DFT results

When Sn6Cu5Co (space group R-3) is calculated with GGA-PBE, the E_form is -0.03 eV atom⁻¹.
When NbWCN (space group Pmm2) is calculated with GGA-PBEsol, the E_form is -0.75 eV atom⁻¹.
When GeBi2Sb2S7 (space group P-3m1) is calculated with rev-vdW-DF2, the E_form is -0.38 eV atom⁻¹.
When NbMnSi2 (space group P21) is calculated with r²SCAN (remark: doubtful: it includes the strain energy of another functional's geometry), the E_form is -0.28 eV atom⁻¹.
When TiHfN2F2 (space group P-4m2) is calculated with revPBE, the E_form is -2.18 eV atom⁻¹.
Experimentally, SiC (F-43m) has a formation enthalpy of -73.1 kJ/mol (give or take 0.033, at 298 K). When SiC (space group R-3m) is calculated with r2SCAN+rVV10 (remark: doubtful: it includes the strain energy of another functional's geometry), the E_form is 0.51 eV atom⁻¹.
We ran rev-vdW-DF2 on In2B2N3Sb (space group Cm) and found that its E_form is 0.08 eV atom⁻¹.
When SnSi3O8 (space group Cmmm) is calculated with GGA-PBE (remark: doubtful: it includes the strain energy of another functional's geometry), the E_form is -2.26 eV atom⁻¹.
We ran GGA-PBEsol on CoMgTe2 (space group P-4m2) (remark: not the ground state) and found that its E_form is -0.15 eV atom⁻¹.
We ran GGA-PBE on Na3As-type Li3P and found that its E_form is -0.72 eV atom⁻¹.
We ran PET-OMat-S+D3(BJ) (machine-learned potential) on GeC (space group P63/mmc) and found that its E_form is 0.84 eV atom⁻¹.
We ran GGA-PBEsol on ZrW2MoN4 (space group P3m1) and found that its E_form is -0.73 eV atom⁻¹.
We ran GGA-PBEsol on Ga3NPAs (space group Imm2) and found that its E_form is -0.22 eV atom⁻¹.
When Sn6EuNa3K (space group P63/mmc) is calculated with PBE+U, the E_form is -0.29 eV atom⁻¹.
When MgGeSb2 (space group R3m) is calculated with GGA-PBEsol, the E_form is 0.06 eV atom⁻¹.
When L11 CuNi is calculated with GGA-PBEsol, the E_form is 0.01 eV atom⁻¹.
We ran SCAN on SiAl2 (space group P-3m1) and found that its E_form is 0.18 eV atom⁻¹.
When Ga2Ca (P63/mmc) is measured, the formation enthalpy is -116 kJ/mol, or -0.402 eV per atom (give or take 0.05, at 298 K, by liquid-gallium solution calorimetry). We ran r²SCAN on Ga2Ca (space group P6/mmm) (starting from the P6/mmm structure) (remark: doubtful: it includes the strain energy of another functional's geometry) and found that its E_form is -0.54 eV atom⁻¹.
We ran GGA-PBE on CuZnO2 (space group Ima2) and found that its E_form is -0.86 eV atom⁻¹.
We ran PET-OMat-S (machine-learned potential) on Sc3Zn (space group Pm-3m) and found that its E_form is -0.10 eV atom⁻¹.
When TaZrGe2 (space group Pmmm) is calculated with GGA-PBE, the E_form is -0.31 eV atom⁻¹.
When dolomite-type SrB2SnO6 (space group R-3) is calculated with PW91, the E_form is -2.51 eV atom⁻¹.
We ran r²SCAN on BiNbC2 (space group P63mc) (remark: doubtful: it includes the strain energy of another functional's geometry) and found that its E_form is 0.72 eV atom⁻¹.
We ran GGA-PBEsol on MoTi2N3 (space group I4/mmm) and found that its E_form is -1.42 eV atom⁻¹.
We ran GGA-PBE on Ti3SrBa2O9 (space group P-3m1) and found that its E_form is -3.10 eV atom⁻¹.
We ran r²SCAN on Re2WMoO12 (space group P4mm) (remark: doubtful: it includes the strain energy of another functional's geometry) and found that its E_form is -1.92 eV atom⁻¹.
When CoSi (P213) is measured, the formation enthalpy is -100 kJ/mol (298 K). We ran rSCAN on CoSi (space group P63/mmc) and found that its E_form is 0.26 eV atom⁻¹.
When Nb3TaSb4 (space group Pmm2) is calculated with GGA-PBE, the E_form is -0.11 eV atom⁻¹.
When KCsF2 (space group P4/mmm) is calculated with GGA-PBE, the E_form is -2.63 eV atom⁻¹.
When a two-dimensional crystal of Ga4Se3S is calculated with PBE+D3(BJ) (remark: doubtful: it includes the strain energy of another functional's geometry), the E_form is -0.55 eV atom⁻¹.
When CuAu-I ordered InGaAs2 (space group P-4m2) is calculated with rSCAN (remark: doubtful: it includes the strain energy of another functional's geometry), the E_form is -0.40 eV atom⁻¹.
When V2Te3 (space group R-3) is calculated with GGA-PBE, the E_form is -0.30 eV atom⁻¹.